Computed values

## Mg3SeTe2 in Immm
PET-OMat-S (machine-learned potential) results
bulk modulus: 50 GPa

## ordered Cd0.5Zn0.5O in R3m
PET-MAD-S 1.6 (machine-learned potential) results
lowest zone-centre optic mode frequency (negative when imaginary): 63.37 cm-1

## BaAl2B2O7 in R32
PBE0@PBE results
theoretical minimum direct energy gap: 7.251 eV
expt.: optical gap = 6.19 eV

## Pb2ZrSnO6 in P4/mmm
WC results
theoretical minimum direct energy gap: 2.380 eV

## RbI in Fm-3m, on the lattice of KI
PBE results
effective mass of electrons: 0.32 m_0
expt.: unstrained RbI (Fm-3m): electron mass = 0.72 m_e (polaron mass, low temperature, cyclotron resonance)

## Pb3WO5BrCl in Cmcm
PBE results
theoretical minimum direct energy gap: 2.674 eV

## ordered W0.5Mo0.5 in Cmme
MACE-MPA-0 (machine-learned potential) results
heat of formation: -0.01 eV/atom

## Ga3AlN4 in Cm
HSE06@PBE results
theoretical minimum direct energy gap: 3.735 eV
expt.: Ga3AlN4 (alloy, P63mc): band gap = 3.95 eV (film, 106 nm, 300 K, spectroscopic ellipsometry)

## Na2PdC2 in P-3m1, +2.4% biaxial strain in the (0001) plane
GLLB-SC results
theoretical minimum direct energy gap: 2.302 eV
expt.: unstrained Na2PdC2 (P-3m1): smallest direct gap = 2.09 eV (powder, diffuse reflectance)

## PdAuSn8 in C222, +1.6% uniaxial strain along [010]
PBEsol results
volume: 24.3 Å^3/atom

## ordered InGa0.5Al0.5S3 in P-6m2
PBEsol results
elastic modulus C13: 48.32 GPa
elastic modulus C33: 152.5 GPa
elastic modulus C44: 40.05 GPa
Hill-averaged Poisson ratio: 0.338
v_L (polycrystal): 5.428 km s⁻¹
transverse sound velocity v_t of the polycrystalline aggregate: 2.685 km s⁻¹

## B3 ZnO, +2% biaxial strain in the (111) plane, other dimensions held
HSE06@PBE results
theoretical E_g: 2.21 eV
expt.: unstrained ZnO (zinc blende, F-43m): band gap = 3.27 eV